Computed values

[r2SCAN meta-GGA] HfTiCr4 in F-43m, 1 + 1 superlattice: calculated band gap = 0.0 eV
[HSE06 hybrid DFT] AuIn in Pnma, no. 62: calculated band gap = 0.0 eV [expt.: AuIn (phase not stated): band gap = 0 eV (a metal, no gap)]
[DFT (PBEsol)] Nb2Co3Ge in P63/mmc, no. 194: volume = 13 Å³/atom
[r2SCAN meta-GGA] Ta4CoNi in Cmme, no. 67, SL with (m, n) = (1, 1) (remark: doubtful: two programs disagree under PBEsol): refractive index at 589 nm = 3.489, extinction coefficient at 589 nm = 3.611, extinction coefficient at 193 nm = 2.557
[PET-OMAD-S (machine-learned potential)] CuIrAl4 in P4/mmm, 1 + 1 superlattice: formation energy = -0.4 eV/atom
[HSE06 hybrid DFT] Zn2C3 in C2/m, no. 12 (remark: doubtful): formation energy = 0.6 eV/atom
[DFT (PBEsol)] Cd3MgSe4 in R3m: formation energy = -0.7 eV/atom
[MACE-MPA-0+D3(BJ) (machine-learned potential)] LiLa2AuO2S2 in P-4m2, no. 115: formation energy = -2.4 eV/atom
[r2SCAN meta-GGA] ordered Cs2.5K0.5Sb0.5As0.5 in P3m1, no. 156, SL with (m, n) = (2, 2): volume = 50 Å³/atom
[r2SCAN meta-GGA] Cu in P6/mmm, no. 191: density of states within about 0.4 eV of the Fermi level = 0.290 states/eV per atom
[r2SCAN meta-GGA] SnGeSe4 in I-4, 3 + 3 superlattice: onset of strong absorption (10 per μm) = 2.325 eV, reflectance at 589 nm = 28.88 %, refractive index at 589 nm = 3.323, extinction coefficient at 589 nm = 0.032, refractive index at 193 nm = 1.865, extinction coefficient at 193 nm = 1.761
[r²SCAN+rVV10] ordered Hf0.5Zr0.5NiSi2 in P4mm, no. 99: formation energy = -0.7 eV/atom
[HSE12s] Te2Se, atomically thin sheet, double layer, interlayer rotation 180°, Te–Te eclipsed across the interface (remark: doubtful): electron affinity = 5.3 eV
[PBE0] AgScS2 in I-42d, no. 122: calculated band gap = 3.6 eV
[r2SCAN meta-GGA] C15 TaV2: Poisson's ratio (Hill average) = 0.423, longitudinal speed of sound in a polycrystal = 4.902 km/s, transverse speed of sound in a polycrystal = 1.794 km/s, elastic Debye temperature = 246.4 K [expt.: Poisson's ratio = 0.375 (300 K, resonant ultrasound spectroscopy), Debye temperature = 295 K (polycrystal, from elastic constants, resonant ultrasound spectroscopy)]
[HSE06 hybrid DFT] FeCoSi in Pnma, no. 62 (remark: doubtful: it relaxed to a cell whose proportions differ from the given one's by over 8%): formation energy = -0.2 eV/atom
[WC] TiAl2 in Cmmm: density of states within about 0.4 eV of the Fermi level = 0.481 states/eV per atom
[DFT-LDA] MoCr2 in Fd-3m, no. 227: density of states within about 0.4 eV of the Fermi level = 1.375 states/eV per atom
[r2SCAN meta-GGA] LaYIr2As2 in Pmm2, no. 25, SL with (m, n) = (2, 2): density of states within about 0.4 eV of the Fermi level = 0.536 states/eV per atom
[SCAN] SrSiO3 in Pm-3m, no. 221: median energy of the optical transitions = 12.57 eV
[HSE06+D3(BJ)] GeBiSe in C2/m, no. 12 (remark: doubtful: it includes the strain energy of another functional's geometry): formation energy = -0.1 eV/atom
[r2SCAN meta-GGA] LaFeC2 in Cc, no. 9: density of states within about 0.4 eV of the Fermi level = 0.397 states/eV per atom, spin polarisation near the Fermi level = -45.02 %, largest spin moment on one atom = 1.599 μB
[DFT (PBEsol)] MoSi2-type Ti2Zn: density of states within about 0.4 eV of the Fermi level = 0.930 states/eV per atom
[DFT (PBEsol)] Co3Pt in Pmmn, no. 59: magnetic moment = 1.4 μB/atom